Simulation summary

Within rev-vdW-DF2, galena (PbS) is found to have a mean atomic volume of 26.5 Å^3/atom. In experiments on it, the volume is 25.91 Å³/atom (150 K, diffraction).
W3Fe4Ga (Pmmm) was studied in r²SCAN, where its mean atomic volume equals 13.5 Å^3/atom.
Within HSE, ordered Cd0.5Zn0.5O (100) (Pna2_1) (11.8-Å-thick slab) is found to have a calculated E_gap of 1.76 eV.
N substituting for O (2-fold site) in MnSeO4 (Pnma) (3.12% N) was studied in DFT-LDA (remark: not the ground state), where its total spin magnetic moment of the cell equals 39 Bohr magnetons and its highest spin moment of any atom equals 4.788 Bohr magnetons.